LDA gives CH4N2O in Pnma, no. 62 (at 4 GPa) a cell volume per atom of 6 Å³/atom.
PBEsol gives CrInTe4 in P2/m, no. 10 a cell volume per atom of 27 Å³/atom.
r2SCAN+rVV10 gives Mo3S6Se2W in Imm2, no. 44 a cell volume per atom of 19 Å³/atom.
r²SCAN gives ordered GaAs0.4Sb0.6 in R3m, no. 160 (+1.5% biaxial strain in the (0001) plane) a cell volume per atom of 27 Å³/atom.
HSE06 gives Nb5Si3 in I4/mcm a cell volume per atom of 16 Å³/atom. In the lab, Nb5Si3 (I4/mcm) shows a volume of 15.91 Å³/atom (diffraction).
HSE06 predicts that ordered CdS0.5Se0.5 in Fddd, no. 70 has a cell volume per atom of 22 Å³/atom.
EAM (force field) gives Fe3Co3Pt2Ni2 in P4mm (remark: doubtful: it relaxed to a cell whose proportions differ from the given one's by over 8%) a cell volume per atom of 12 Å³/atom.
PBEsol gives FeIr3 in Pm-3m, no. 221 (+2.25% biaxial strain in the (111) plane) a cell volume per atom of 14 Å³/atom.
GFN1-xTB (tight binding) predicts that ordered Si0.375Ge0.625 in R3m, no. 160 (-1.5% biaxial strain in the (0001) plane) has a cell volume per atom of 23 Å³/atom.
HSE06 predicts that InN in P42/mnm, no. 136 (-1.5% biaxial strain in the (001) plane) has a cell volume per atom of 16 Å³/atom. Experiment gives unstrained InN (P63mc) a volume of 15.39 Å³/atom (diffraction).
PET-OMat-S (machine-learned potential) predicts that Co4RuW in F-43m, no. 216 has a cell volume per atom of 12 Å³/atom.
PBEsol gives Ti4V5 in I4/mmm, no. 139 a cell volume per atom of 14 Å³/atom.
r²SCAN predicts that Ge2PbSi5 in Pmm2, no. 25 (+1.2% uniaxial strain along [001]) has a cell volume per atom of 23 Å³/atom.
MACE-MPA-0 (machine-learned potential) gives NaCrSe2 in P-3m1 (at 4.5 GPa) a cell volume per atom of 20 Å³/atom. Experimentally, NaCrSe2 (R-3m) at ambient pressure has a volume of 20.34 Å³/atom (4 K, diffraction).
PBEsol predicts that PbCd3SSe3 in P3m1 has a cell volume per atom of 29 Å³/atom.
PBEsol predicts that PbSb2SrZn in Cmc21, no. 36 has a cell volume per atom of 29 Å³/atom.